DFT results

platinum dioxide, freestanding sheet, isotropic in-plane strain of +0.8% by DFT-PBEsol => calculated min. direct gap 2.171 eV
tin diselenide, freestanding sheet, cell parameters taken from SnS2 by DFT-PBEsol => calculated min. direct gap 1.017 eV
trigonal HfMoCN [P3m1, trigonal] by DFT (LDA) => electronic DOS in a window of about ±0.2 eV centered on the Fermi energy 0.345 states/eV per atom, Fermi velocity averaged over the Fermi surface 4.054 10⁵ m/s
orthorhombic NbTi3Si2Ge2 [Pmm2, orthorhombic], (001)-plane biaxial strain: +1.6% by DFT-PBEsol => average volume per atom 15.7 Å³ per atom
PbFCl-type BaFBr by HSE06@PBE => calculated min. direct gap 5.979 eV [experiment: band gap = 8.3 eV (excitation spectrum threshold)]
Ti3Hf [P63/mmc] by DFT (LDA) => E_form 0.02 eV atom⁻¹
trigonal Sb3GaAs4 [P3m1, trigonal], at 3 GPa by DFT-PBEsol => unit-cell edge length a 4.668 angstrom, unit-cell parameter c 11.29 angstrom, density 5.727 g/cc, mean nearest-neighbor separation 2.682 angstrom, minimum distance from As to its nearest neighbors 2.639 angstrom, longest As bond length in the first coordination shell 2.820 angstrom
LiInC12 [P6/mmm] by MACE-MPA-0 (machine-learned potential) (remark: doubtful: it relaxed to a cell whose proportions differ from the given one's by over 8%) => E_form -0.05 eV atom⁻¹
monoclinic zinc tungstate [P2/c, monoclinic] by MACE-MPA-0 (machine-learned potential) => average volume per atom 11.6 Å³ per atom [experiment: volume = 11.03 Å³/atom (diffraction)]
monoclinic ZrTiWSi6 [P2, monoclinic], (001)-plane biaxial strain: +0.75% by rev-vdW-DF2 => electronic DOS in a window of about ±0.2 eV centered on the Fermi energy 0.259 states/eV per atom
tetragonal Zr2Ge2TeO [P4mm, tetragonal] by MACE-MPA-0 (machine-learned potential) => average volume per atom 18.7 Å³ per atom
tetragonal GdNiAl3 [I4mm, tetragonal] by DFT-PBEsol => E_form -0.55 eV atom⁻¹
tetragonal Sn2NbTiO6 [I4mm, tetragonal] by DFT-PBE => calculated band gap E_g 0.00 eV
HfZrTi4N6 [C2] by LAK => electronic DOS in a window of about ±0.4 eV centered on the Fermi energy 0.396 states/eV per atom
rhombohedral Ga2SeS [R3m, rhombohedral] by r²SCAN+D3(BJ) => calculated band gap E_g 1.52 eV
Hg2ClI [I4mm] by rev-vdW-DF2 => E_form -0.52 eV atom⁻¹
trigonal SiGe [P3m1, trigonal], at 4 GPa by GW (G0W0@PBE) => calculated min. direct gap 1.177 eV
rhombohedral Cu3Zn2O5 [R-3m, rhombohedral] by MACE-MPA-0 (machine-learned potential) => average volume per atom 9.9 Å³ per atom
perovskite yttrium scandate, +4.5% biaxial strain parallel to (001), zero out-of-plane strain by DFT-PBE => effective mass of electrons 1.86 m_0
LaFe2 [Fd-3m], spins alternating (001) planes by DFT (LDA) => electronic DOS in a window of about ±0.2 eV centered on the Fermi energy 2.106 states/eV per atom, largest atomic spin magnetic moment 1.106 μ_B, spin polarization around the Fermi energy -0.17 %
cubic PtCoSi [F-43m, cubic] by DFT-r2SCAN (remark: doubtful: it includes the strain energy of another functional's geometry) => E_form -0.04 eV atom⁻¹
rutile titanium dioxide [P4_2/mnm, tetragonal], +2% [001] uniaxial strain by DFT-PBEsol (remark: without LO-TO splitting) => ω_max(Γ) 791 cm-1 [experiment: unstrained TiO2 (rutile, P42/mnm): highest zone-centre phonon = 826 cm⁻¹ (single crystal, B2g mode)]
Ta2AsP [Imm2], +1% biaxial strain in the (001) plane by DFT-PBE => electronic DOS in a window of about ±0.2 eV centered on the Fermi energy 0.143 states/eV per atom, E(ε) − E(0) 3.588 meV atom⁻¹, average of the two in-plane principal stresses (tension taken as positive) 3.462 GPa
hexagonal tin dioxide [P6_222, hexagonal] by rSCAN => calculated band gap E_g 2.60 eV [experiment: SnO2 (tetragonal, P42/mnm): band gap = 3.6 eV]